Calculated properties

PtTe [R-3m], sheet, 3 layers / DFT-LDA / density of states within about 0.2 eV of the Fermi energy: 0.484 states/eV per atom
PtSe2, In substituting for Pt in a sheet, 14.3% In / DFT (PBEsol) / cell spin magnetic moment: 1 Bohr magnetons / maximum spin magnetic moment on a single atom: 0.066 Bohr magnetons
PdTa2S4Se2 [Cm], 2D sheet, 1L / r²SCAN+rVV10 (remark: doubtful) / E_vac − E_F: 5.39 eV
In2CS [R3m] / r2SCAN meta-GGA / ΔH_f: 0.08 eV atom⁻¹
Pt3Zn, thin (111)-oriented layer, roughly 9 angstroms thick / DFT (PBEsol) / density of states within about 0.2 eV of the Fermi energy: 0.959 states/eV per atom
Li2CrF6 [P42/mnm] / DFT (PBEsol) / lattice parameter a: 4.578 Å / c lattice constant: 8.840 Å
t-hafnia / PET-MAD-S 1.6+D3(BJ) (machine-learned potential) / volume per atom: 11.0 Å3/atom [measured: HfO2 (P21/c): volume 11.53 Å³/atom (diffraction)]
SnGe2O6 [C2] / DFT (PBEsol) / ρ: 4.524 g/cm3 / nearest-neighbor distance averaged over all atoms: 1.775 Å / lattice parameter a: 9.105 Å / unit-cell parameter b: 4.941 Å / c lattice constant: 5.873 Å / β (conventional cell): 90.15 °
GaAl2P3 [P1], Sn on the Al site (Sn_Al) (site 2 of 4), substituted fraction x = 1/8 / DFT (PBEsol) / computed largest gap near E_F: 1.067 eV / computed energy gap between occupied and unoccupied states: 0.000 eV
AsP, sheet / HSE06 hybrid DFT / ionisation energy: 4.90 eV
orthorhombic tin monoselenide [Pnma], 2D sheet, 4 monolayers / rev-vdW-DF2 / conduction band minimum below the vacuum level: 3.87 eV [measured: SnSe (orthorhombic (GeS-type, Pnma)): electron affinity 4.03 eV ((100) face, photoemission plus optical absorption)]
V3CN2 [P-3m1], B substituting for C, 1 in 4 / DFT (PBE) / density of states within about 0.4 eV of the Fermi energy: 0.718 states/eV per atom
ordered Na0.5Li0.5O2 [P2/m] / MACE-MPA-0 (machine-learned potential) / volume per atom: 11.7 Å3/atom
ScIr3, thin (111)-oriented layer, roughly 9 Å in thickness, outermost Sc sites occupied by Ti / DFT (PBEsol) / computed E_g: 0.00 eV
ordered CdS0.2Te0.8(11-20) surface [R3m], film thickness 9.2 Å / DFT (PBE) / ionisation energy: 5.42 eV
Bi2NbVO8(100) surface [I-4m2], film thickness 7.4 Å / r2SCAN meta-GGA / ionisation energy: 7.50 eV
boron antimonide (BSb) [F-43m], (110) surface plane, film thickness 7.4 Å / r2SCAN meta-GGA / surface energy γ: 1.30 J/m2
Ta2VC3 [P-3m1] / DFT (PBE) / lattice parameter a: 3.114 Å / c lattice constant: 7.528 Å
ordered AlAs0.5P0.5 [P-4m2] / LAK / ΔH_mix relative to AlAs (F-43m) and AlP (F-43m): 9.942 meV per atom
NiPt [R-3m], (11-20) surface, 8.0 Å film / DFT (PBEsol) / magnetization M: 0.57 μB per atom
Fe3PtNi2 [C2/m] / MACE-MPA-0 (machine-learned potential) / Voigt–Reuss–Hill shear modulus: 73.45 GPa / VRH Young's modulus: 194.0 GPa / Hill-averaged Poisson ratio: 0.321 / polycrystalline longitudinal sound velocity: 5.082 km/s / aggregate shear-wave velocity V_S: 2.612 km/s / Debye temperature (elastic): 376.9 K
BaSrZrNbO6 [F-43m], neutral vacant Ba site (Va_Ba), 40-atom cell, μ_i = μ_i(pure element) / DFT (PBE) (remark: doubtful: it includes the strain energy of another functional's geometry) / E_form: 2.52 eV
marcasite-type copper diselenide(100) surface, film thickness 5.1 Å / revPBE / density of states within about 0.2 eV of the Fermi energy: 0.603 states/eV per atom
CoCuGaAs(010) surface [Pmn21], film thickness 5.8 Å / DFT (PBEsol) / E_vac − E_F: 4.52 eV
WC-type chromium monocarbide(11-20) surface, film thickness 6.7 Å / PW91 (remark: doubtful) / density of states within about 0.2 eV of the Fermi energy: 0.653 states/eV per atom
B20 NiSi [P213], (001) surface, 9.0 Å film / DFT (PBE) / E_vac − E_F: 4.72 eV [measured: NiSi (Pnma): work function 4.82 eV]
Na2TaNbO6 [P4/mmm] / r2SCAN meta-GGA / volume per atom: 12.5 Å3/atom
sc arsenic / DFT (PBE) / density of states within about 0.4 eV of the Fermi energy: 0.437 states/eV per atom / Voigt–Reuss–Hill shear modulus: 36.19 GPa / VRH Young's modulus: 94.09 GPa / single-crystal elastic constant C11: 167.9 GPa / single-crystal elastic constant C12: 33.74 GPa / single-crystal elastic constant C44: 23.32 GPa [measured: As (R-3m): Young's modulus 75.8 GPa]
3C-silicon carbide(110) surface, 6.2 Å thick hydrogen-passivated film / DFT (PBE) / conduction band minimum below the vacuum level: 2.70 eV
1T-tin diselenide, 2D sheet, 2 monolayers / DFT-LDA / conduction band minimum below the vacuum level: 5.64 eV [measured: SnSe2 (P-3m1): electron affinity 5.18 eV (n-type)]
Ba3TaTi2O9 [P4/mmm], neutral vacant O site (Va_O) (site 2 of 4), 30-atom cell, μ_i = μ_i(pure element) / SevenNet-0 (machine-learned potential) / E_form: 5.54 eV
Ga2PAs [P3m1], (11-20) surface, 5.9 Å film / revPBE / conduction band minimum below the vacuum level: 4.34 eV